Calculated properties

## MoTeO₅ (space group C2)
r²SCAN+rVV10 results
net spin moment: 0.00 μB per atom

## K₂Ag₂SnTe₄ (space group Fmm2)
r²SCAN+rVV10 results
polar well depth: 38.7 meV per atom
polarization switching barrier: 38.7 meV per atom

## NaSrFeF₆ (space group P3)
r²SCAN+U results
mean atomic volume: 13.2 Å^3/atom
measured: NaSrFeF6 (P212121): volume = 14.51 Å³/atom (diffraction)

## LiCrTe₂ (space group P-3m1)
r²SCAN+rVV10 results
maximum local magnetic moment: 3.18 Bohr magnetons
net magnetization: 0.00 T
E(lowest non-FM order) − E(FM): -3 meV per magnetic atom
measured: ordered moment = 3.09 μB (for Cr, 1.8 K, neutron powder diffraction)

## Ca2GaH2 (space group I4/mmm)
r²SCAN+rVV10 results
mean atomic volume: 17.8 Å^3/atom

## CeThPt₂Sn₂ (space group P-4m2)
r2SCAN results
enthalpy of formation: -1.11 eV per atom

## BaAuIn₃ (space group I4mm)
r²SCAN+rVV10, from the Fermi surface results
⟨ωp⟩: 5.22 eV

## CuSCN (space group P63mc)
r2SCAN results
high-frequency dielectric constant ε∞ (r2SCAN): 4.59

## zinc diarsenide (space group Pna2₁)
r²SCAN+D4 results
net spin moment: 0.00 μB per atom

## ThCu₂P₂ (space group P-3m1), temperature: 300
r2SCAN results
phonon thermal conductivity κph in the direction where it is highest, from the Boltzmann equation with r2SCAN at 300 K: 10.83 W m⁻¹ K⁻¹
lattice thermal conductivity along the least conductive direction at 300 K (r2SCAN): 5.43 W m⁻¹ K⁻¹
maximum-to-minimum directional phonon thermal conductivity ratio at 300 K from the r²SCAN functional: 2.0
directionally averaged lattice thermal conductivity κl at 300 K for a monoisotopic composition (Peierls–Boltzmann equation, r2SCAN): 9.16 W m⁻¹ K⁻¹
mean phonon Γ/ω (r2SCAN, 300 K): 0.9 %
four-phonon scattering fraction for heat-carrying modes at 300 K from the Boltzmann transport equation with r2SCAN: 34 %

## RbOCN (space group Ima2)
r²SCAN, static, by perturbation theory results
static powder SHG coefficient: 0.78 pm/V
static SHG coefficient d for parallel polarizations in the optimal direction: 1.32 pm/V

## CsB2C4 (space group Amm2)
r2SCAN results
net spin moment: 0.00 μB per atom